Computed values

## Y2InBiO7 (Ama2)
DFT-LDA results
calculated E_g (direct): 1.506 eV

## SnHf3O8 (P2)
GW (G0W0@HSE06) results
calculated E_g (direct): 6.273 eV

## Cu2TiTe3 (Imm2)
HSE results
calculated E_g (direct): 1.179 eV

## CaMg2Se3 (Immm), on the lattice of CaMg2S3
GGA-PBEsol results
calculated E_g (direct): 2.697 eV

## AlMg2NaS4 (I-42m), under biaxial strain of +1.2% in the (100) plane
HSE results
calculated E_g (direct): 4.495 eV

## AlBN2 (P-4m2), P = 5 GPa
GGA-PBEsol results
calculated E_g (direct): 2.947 eV

## SnIn2CdO6 (R3)
RS-DDH results
calculated E_g (direct): 3.116 eV

## ScLa2SbTe6 (Cm)
HSE06+D3(BJ) results
calculated E_g (direct): 1.181 eV

## SiO2 (Ibam), uniaxial [100] strain of -2.4%
r²SCAN results
calculated E_g (direct): 6.681 eV
observed: unstrained SiO2 (P42/mnm): optical gap 8.75 eV (single crystal, 290 K, optical absorption threshold)

## SiGe (P-3m1), under biaxial strain of -1.5% in the (0001) plane
HSE results
calculated E_g (direct): 0.997 eV
strain energy E_s: 7.212 meV/atom
mean in-plane stress σ_∥ (positive = tensile): -3.470 GPa

## PSeCl (P3m1)
r²SCAN+D4 results
calculated E_g (direct): 1.162 eV

## Ca3SrBaTe5 (Cm)
BEEF-vdW results
calculated E_g (direct): 2.240 eV

## Bi4SeTe5 (R-3m)
DD-r²SCANH results
calculated E_g (direct): 0.696 eV

## SnSc2SrO6 (R3), P = 4 GPa
r²SCAN results
calculated E_g (direct): 4.149 eV

## Sc2SSe2 (Immm), P = 1 GPa
mBEEF results
calculated E_g (direct): 1.482 eV

## SrBa2O3 (Immm), uniaxial [010] strain of -3%
GGA-PBEsol results
calculated E_g (direct): 1.708 eV

## post-perovskite SnCaO3, uniaxially strained by +2% along [100], zero transverse strain
BLYP results
calculated E_g (direct): 2.469 eV

## CaRbCsCl4 (I4mm)
GGA-PBEsol results
calculated E_g (direct): 5.105 eV

## ZrTiS4 (P-3m1), -1.5% biaxial strain in the (0001) plane
rev-vdW-DF2 results
remark: doubtful: the gap is so narrow that the bands may be crossed or inverted
calculated E_g (direct): 0.462 eV

## Ga2Tl2Se3Te (R3m)
revPBE0 results
calculated E_g (direct): 0.995 eV

## Cu2MgO4 (Pmna)
GGA-PBEsol results
calculated E_g (direct): 0.906 eV

## Pb2MgI6 (C2/m), uniaxial [010] strain of -3%
PBEsol+D3(BJ) results
calculated E_g (direct): 2.550 eV

## spinel In2CdO4, under biaxial strain of -2.4% in the (111) plane
DD-RSH-CAM results
calculated E_g (direct): 3.849 eV

## SiGe9 (I-4m2), uniaxial [110] strain of +1.6%
HSE results
calculated E_g (direct): 0.881 eV
strain energy E_s: 1.982 meV/atom
applied uniaxial stress (σ > 0 for tension): 1.762 GPa

## Ag6AsPS8 (Pm), uniaxial [100] strain of -2.4%
DD-PBE0 results
calculated E_g (direct): 1.793 eV

## Li6YLuSb4 (C2/m)
r²SCAN results
remark: doubtful: the gap is so narrow that the bands may be crossed or inverted
calculated E_g (direct): 0.056 eV

## BeOsSi (I4mm)
HSE results
calculated E_g (direct): 2.407 eV
m_h* (harmonic average over directions): 0.295 mₑ

## SrMg5Te6 (C2/m)
GGA-PBEsol results
calculated E_g (direct): 1.366 eV

## SnPb4Te5 (R-3m)
HSEsol results
calculated E_g (direct): 0.923 eV
observed: Pb0.8Sn0.2Te (alloy, Fm-3m): band gap 0.21 eV (300 K, p-type, near-surface region, from extrapolation of capacitance curve, electrolyte capacitance-voltage)

## NaO2Cl (C2/c), +1% uniaxial strain along [001]
DD-RSH-CAM results
calculated E_g (direct): 7.300 eV

## rock-salt SrTe
TASK results
calculated E_g (direct): 3.917 eV
observed: smallest direct gap 3.6 eV (optical spectroscopy)

## Ag2RbCs3P2 (Pm)
PBEsol+D3(BJ) results
calculated E_g (direct): 0.875 eV